{"compound": "Al2 In1 N4 Sc1", "space_group": "P2/m", "method": "DFT-PBEsol", "remark": "without LO-TO splitting", "highest Γ-point phonon frequency [cm⁻¹]": 661}
{"compound": "Cu1 Hf1 Ir1", "space_group": "Cmcm", "system": "ε_biax = -1.5% in the (010) plane", "method": "DFT-PBEsol", "remark": "without LO-TO splitting", "highest Γ-point phonon frequency [cm⁻¹]": 259}
{"compound": "C1 Ta1 Zr1", "space_group": "P3m1", "system": "using the HfZrC cell parameters", "method": "PET-OMAD-S (machine-learned potential)", "remark": "without LO-TO splitting", "highest Γ-point phonon frequency [cm⁻¹]": 591}
{"compound": "Ge1 Sc1 Se3", "space_group": "Cmc2_1", "system": "ε_biax = +0.5% in the (010) plane", "method": "rVV10", "remark": "without LO-TO splitting", "highest Γ-point phonon frequency [cm⁻¹]": 255}
{"compound": "Nb1 Pt1", "space_group": "Pmma", "system": "shear strain of +1.8% between the [010] and [001] directions", "method": "PET-OMat-S (machine-learned potential)", "remark": "without LO-TO splitting", "highest Γ-point phonon frequency [cm⁻¹]": 198}
{"compound": "CsScBiH", "space_group": "P3m1", "method": "DFT-PBEsol", "remark": "without LO-TO splitting", "highest Γ-point phonon frequency [cm⁻¹]": 1334}
{"compound": "Al1 Ga3 N4", "space_group": "I-42m", "system": "ε_biax = +1.2% in the (001) plane", "method": "DFT-r2SCAN", "remark": "without LO-TO splitting", "highest Γ-point phonon frequency [cm⁻¹]": 705}
{"compound": "Au1 Ca2 In3", "space_group": "Cm", "method": "PET-OMat-S (machine-learned potential)", "remark": "without LO-TO splitting", "highest Γ-point phonon frequency [cm⁻¹]": 179}
{"compound": "NiAs-type AuSn", "system": "-0.5% [11-20] uniaxial strain", "method": "PET-OMat-S (machine-learned potential)", "remark": "without LO-TO splitting", "highest Γ-point phonon frequency [cm⁻¹]": 152}
{"compound": "Au1 Mg1 Pt1 Sc1", "space_group": "F-43m", "method": "DFT-r2SCAN", "remark": "without LO-TO splitting", "highest Γ-point phonon frequency [cm⁻¹]": 269}
{"compound": "orthorhombic perovskite MgTiO3", "space_group": "Pnma", "method": "rigid-ion Morse (force field)", "remark": "without LO-TO splitting", "highest Γ-point phonon frequency [cm⁻¹]": 830, "experiment": "MgTiO3 (R-3): highest zone-centre phonon 714 cm⁻¹ (powder, 293 K, Raman spectroscopy)"}
{"compound": "Al3 Nb5", "space_group": "Cmmm", "method": "HISS", "remark": "without LO-TO splitting", "highest Γ-point phonon frequency [cm⁻¹]": 344}
{"compound": "N2 O1 Zr2", "space_group": "I4/mmm", "method": "DFT-PBEsol", "remark": "without LO-TO splitting", "highest Γ-point phonon frequency [cm⁻¹]": 750}
{"compound": "indium", "space_group": "R-3m", "method": "DFT-r2SCAN", "remark": "without LO-TO splitting", "highest Γ-point phonon frequency [cm⁻¹]": 186}
{"compound": "CuSiO3", "space_group": "Pmma", "system": "+1% biaxial strain in the (001) plane, other dimensions held", "method": "r2SCAN+D3(BJ)", "remark": "not the ground state; without LO-TO splitting", "highest Γ-point phonon frequency [cm⁻¹]": 1090}
{"compound": "Sc3Ag2Zn", "space_group": "P4/mmm", "method": "MACE-MPA-0 (machine-learned potential)", "remark": "without LO-TO splitting", "highest Γ-point phonon frequency [cm⁻¹]": 175}
{"compound": "Nb1 Pd2", "space_group": "Immm", "method": "PET-MAD-S 1.6 (machine-learned potential)", "remark": "without LO-TO splitting", "highest Γ-point phonon frequency [cm⁻¹]": 201}
{"compound": "Hf2Cr3Mn", "space_group": "R-3m", "system": "+3.6% uniaxial strain along [11-20]", "method": "DFT-PBEsol", "remark": "without LO-TO splitting", "highest Γ-point phonon frequency [cm⁻¹]": 352}
{"compound": "Al3 In3 Mn2 Ru4", "space_group": "I4/mmm", "method": "DFT-r2SCAN", "remark": "without LO-TO splitting", "highest Γ-point phonon frequency [cm⁻¹]": 316}
{"compound": "Cs2GeP2", "space_group": "Ibam", "system": "-1.2% biaxial strain in the (100) plane", "method": "DFT-r2SCAN", "remark": "without LO-TO splitting", "highest Γ-point phonon frequency [cm⁻¹]": 363}
{"compound": "Cu2 Sr1 Te2", "space_group": "P-3m1", "method": "DFT-HSE06", "remark": "without LO-TO splitting", "highest Γ-point phonon frequency [cm⁻¹]": 142}
{"compound": "Mg1 Zn2 Zr1", "space_group": "P4/mmm", "method": "DFT-PBEsol", "remark": "without LO-TO splitting", "highest Γ-point phonon frequency [cm⁻¹]": 242}
{"compound": "Cd1 N2 Si1", "space_group": "R-3m", "system": "using the CdCN2 cell parameters", "method": "DFT-PBEsol", "remark": "without LO-TO splitting", "highest Γ-point phonon frequency [cm⁻¹]": 1363}
{"compound": "Sc1 Ti1 W4", "space_group": "F-43m", "method": "BEEF-vdW", "remark": "without LO-TO splitting", "highest Γ-point phonon frequency [cm⁻¹]": 265}
{"compound": "Ge1 S4 Sn1", "space_group": "I-4", "system": "ε_biax = +3% in the (100) plane", "method": "DFT-HSE06", "remark": "without LO-TO splitting", "highest Γ-point phonon frequency [cm⁻¹]": 394}
{"compound": "Pb3 Se2 Sn1 Te2", "space_group": "Fmm2", "method": "MACE-MPA-0 (machine-learned potential)", "remark": "without LO-TO splitting", "highest Γ-point phonon frequency [cm⁻¹]": 116}
{"compound": "Ir7 Zn1", "space_group": "Fm-3m", "method": "PET-MAD-S 1.6 (machine-learned potential)", "remark": "without LO-TO splitting", "highest Γ-point phonon frequency [cm⁻¹]": 214}
{"compound": "C1 Ge1 Zr2", "space_group": "R-3m", "method": "DFT-PBEsol", "remark": "without LO-TO splitting", "highest Γ-point phonon frequency [cm⁻¹]": 565}
{"compound": "beta-ZrSi", "space_group": "Cmcm", "system": "+2.4% uniaxial strain along [010]", "method": "HISS", "remark": "without LO-TO splitting", "highest Γ-point phonon frequency [cm⁻¹]": 409}
{"compound": "Cu2 O3 Si1", "space_group": "Cmc2_1", "system": "+1.6% equibiaxial strain in (100), other strain components zero", "method": "rVV10", "remark": "without LO-TO splitting", "highest Γ-point phonon frequency [cm⁻¹]": 1052}
{"compound": "CuI", "space_group": "F-43m", "system": "on the lattice of CuAt", "method": "DFT-HSE06", "remark": "without LO-TO splitting", "highest Γ-point phonon frequency [cm⁻¹]": 85, "experiment": "unstrained CuI (F-43m): highest zone-centre phonon 133 cm⁻¹ (single crystal, 80 K, Raman)"}
{"compound": "Au2HgGeTe4", "space_group": "I-42m", "system": "on the lattice of Au2HgSiTe4", "method": "DFT-r2SCAN", "remark": "without LO-TO splitting", "highest Γ-point phonon frequency [cm⁻¹]": 213}